r2SCAN meta-GGA run on UFe3B2 in P6/mmm, No. 191 finished: DOS within ~0.2 eV of E_F = 0.445 states/eV per atom
DFT (PBEsol) run on Pt4NiHg in P4/mmm, No. 123 finished: bulk modulus B = 233 GPa
optB88-vdW run on tetragonal CsO2, +2.4% biaxial strain in the (001) plane finished: cell volume per atom = 23.6 Å^3/atom [experimental value: unstrained CsO2 (I4/mmm): volume 24.55 Å³/atom (diffraction)]
PET-MAD-S 1.6 (machine-learned potential) run on Pb7Bi2 in P-31m, No. 162 finished: cell volume per atom = 31.5 Å^3/atom